DFT results

* Al6OsReU4 (P-3m1), under uniaxial strain of +1.5% in the [0001] direction: GGA-PBEsol net magnetic moment 0.7 μB/atom
* In3Ni2Zr (P6/mmm): PBEsol+DMFT largest lasting moment of a d shell in the paramagnet 0.035 μB, largest instantaneous moment of a d shell 0.948 μB, mass enhancement of the quasiparticles 1.146
* Al10WNb (P312): r²SCAN volume 16 Å³/atom
* Pb2CaSrSe4 (Imma): r²SCAN volume 29 Å³/atom
* InMg5 (Amm2): r²SCAN elastic Debye temperature 306.0 K
* VWS4 (Cmm2): optB88-vdW calculated band gap 0.0 eV
* CuMn7O8 (P4/mmm), at the lattice parameters of Mg7CuO8: LDA net magnetic moment 1.9 μB/atom
* InFe2Hf (P4/mmm): r²SCAN+SOC net magnetic moment 0.7 μB/atom
* vacancy-ordered double perovskite Cs2TeBr6 (Fm-3m), +1.5% uniaxial strain along [001]: GGA-PBEsol calculated smallest direct gap 2.199 eV
* Bi2NiV6 (P-62m), at the lattice parameters of Ti6NiBi2: GGA-PBEsol bulk modulus 55 GPa
* AlCuSe2 (Pmn21): GGA-PBEsol volume 22 Å³/atom; vs experiment: AlCuSe2 (I-42d): volume 21.54 Å³/atom (diffraction)
* C40 TiSi2 (P6222), at 1.5 GPa: r²SCAN volume 14 Å³/atom; vs experiment: TiSi2 (Fddd) at ambient pressure: volume 14.14 Å³/atom (diffraction)
* UB12 (Fm-3m): HSE06 volume 8 Å³/atom; vs experiment: volume 8.01 Å³/atom (diffraction)
* NiCo7Pt2 (P3m1), P = 20 GPa: r²SCAN net magnetic moment 1.4 μB/atom
* MoTaAsP (Imm2), under uniaxial strain of +0.75% in the [100] direction: r²SCAN volume 16 Å³/atom
* NbOI2 (C2/m): rev-vdW-DF2 (remark: doubtful) mean electron effective mass 0.49 m_e
* GaCdAgTe3 (Cc): GGA-PBEsol (remark: doubtful: it relaxed to a cell whose proportions differ from the given one's by over 8%) energy relative to the Cm order with 71% unlike pairs -0.763 meV/atom
* AuPd2Te6 (P-31m), P-31m ordering, 67% unlike pairs: r²SCAN density of states within about 0.4 eV of the Fermi level 0.488 states/eV per atom
* MgSnC2N4 (R-3m): r²SCAN volume 13 Å³/atom
* InLaPd2 (R-3m): HSE06 density of states within about 0.2 eV of the Fermi level 0.426 states/eV per atom, mean Fermi velocity 7.192 10⁵ m/s
* InAg3P2O8 (C2/m), (001) plane strained biaxially by +3%, remaining dimensions unchanged: AK13 hole mass (harmonic mean over directions) 2.993 m_e
* SnBr2 (Pnma), under uniaxial strain of -3% in the [001] direction: LDA mean electron effective mass 0.44 m_e
* ZrVCu2Si4 (P4mm): GGA-PBEsol density of states within about 0.2 eV of the Fermi level 0.263 states/eV per atom, shear modulus (Hill average) 104.6 GPa, Young's modulus (Hill average) 256.2 GPa, elastic constant C11 273.1 GPa, elastic constant C12 112.4 GPa, elastic constant C13 99.89 GPa
* Ta2PbO6 (P4/mmm): GGA-PBEsol elastic constant C33 402.0 GPa, elastic constant C44 57.75 GPa, Poisson's ratio (Hill average) 0.312, longitudinal speed of sound in a polycrystal 6.185 km/s, transverse speed of sound in a polycrystal 3.236 km/s, elastic Debye temperature 448.9 K